B4 ZnO, under uniaxial strain of -1% in the [1-100] direction by r2SCAN+D3(BJ)-ATM -> directional harmonic mean hole mass ⟨1/mh*⟩⁻¹ 0.571 m₀, E(ε) − E(0) 0.452 meV per atom, uniaxial stress σ (positive in tension) -1.184 GPa; vs experiment: unstrained ZnO (wurtzite, P63mc): hole mass 0.59 m_e (single value)
CrNbCN (space group R3m, no. 160) by PBE -> magnetic moment per atom 0.5 Bohr magnetons per atom
AuAsF4 (space group Cmmm, no. 65) by HSE06@PBE -> calculated bandgap 1.7 eV
HfTi2Nb3N6 (space group C2/m, no. 12), under uniaxial strain of +1% in the [001] direction by PBE -> calculated bandgap 0.0 eV
TaSiC2 (space group P63mc, no. 186) by rSCAN (remark: doubtful: it includes the strain energy of another functional's geometry) -> enthalpy of formation 0.0 eV per atom
LaAlO3 (space group Imma, no. 74) by AM05 -> volume per atom 11 Å³ per atom; vs experiment: LaAlO3 (Pm-3m): volume 11.08 Å³/atom (diffraction)
ordered Ta0.25Nb0.75N (space group C2, no. 5), strained +0.75% in shear between [100] and [001] by PBEsol -> avg. NN distance rNN 2.202 Å, minimum distance from Ta to its nearest neighbors 2.200 Å, maximum first-shell bond length around tantalum 2.237 Å
Mo6AlGe (space group Pm-3) by LDA -> N(E) within ~0.2 eV of EF 0.499 states/eV per atom